DFT results

Si6CN7 in Pm, close pair by PBEsol → largest spin moment on one atom 0.378 μB, interaction energy of the pair (negative for attraction) 0.058 eV
V3CrO4Br4, sheet by PBE+rVV10L+U → largest spin moment on one atom 3.166 μB
triclinic SiGe₃N₄O₂ in P1, neutral vacant Ge site (site 3 of 3), 30-atom host supercell by PW91 → largest spin moment on one atom 0.948 μB
orthorhombic titanium chromium tantalum oxide TiCrTa₂O₈ in Imm2 by HSE06 → largest spin moment on one atom 2.491 μB
Li2MgMn3O8 in R-3m by PBEsol → largest spin moment on one atom 2.780 μB; vs experimental value: Li2MgMn3O8 (cation-ordered cubic spinel, P4332): ordered moment = 3 μB (powder, for Mn, 1.8 K, SQUID magnetisation isotherm up to 7 T)
Cu5As2O10 in P-1 by r2SCAN (remark: doubtful) → largest spin moment on one atom 0.655 μB, density of states within about 0.4 eV of the Fermi level 0.184 states/eV per atom, spin polarisation near the Fermi level -13.77 %
Zr2N2ClBr, Bi substituting for Zr (site 1 of 2) in a sheet, 1 in 8 by r2SCAN → largest spin moment on one atom 0.100 μB
monoclinic sodium cerium yttrium selenide Na₂CeYSe₄ in C2/m by HSEsol → largest spin moment on one atom 0.988 μB
monoclinic manganese vanadium oxide Mn₂V₂O₇ in C2/m by r2SCANh → largest spin moment on one atom 3.805 μB; vs experimental value: Mn2V2O7 (alpha, triclinic, P-1): ordered moment = 5.19 μB (single crystal, for Mn, 4 K, single-crystal neutron diffraction refinement)
orthorhombic chromium oxide CrO₃ in Ama2, neutral vacant O site (site 1 of 3), 32-atom host supercell by r2SCAN+rVV10 (remark: doubtful) → largest spin moment on one atom 0.858 μB
VCrO₄-III, (110) face, d_slab = 9.2 Å by PBEsol → largest spin moment on one atom 1.880 μB
tetragonal vanadium hafnium niobium oxide VHf₂NbO₈ in I-4 by r2SCAN → largest spin moment on one atom 1.496 μB
titanium nitride TiN, film with its surfaces parallel to the (11-20) planes, around 7 angstroms thick, outermost titanium swapped out for chromium by PBEsol (remark: doubtful) → largest spin moment on one atom 1.632 μB
cubic CoCuAl intermetallic in F-43m by r2SCAN (remark: doubtful: two programs disagree under PBEsol) → largest spin moment on one atom 1.606 μB
orthorhombic CrSBr in Pmmn, 2D sheet, 1L nanosheet by r2SCAN → largest spin moment on one atom 2.819 μB
cubic sodium bismuth fluoride NaBiF₆ in Fm-3m, neutral vacant Na site, 32-atom host supercell by PBEsol → largest spin moment on one atom 0.088 μB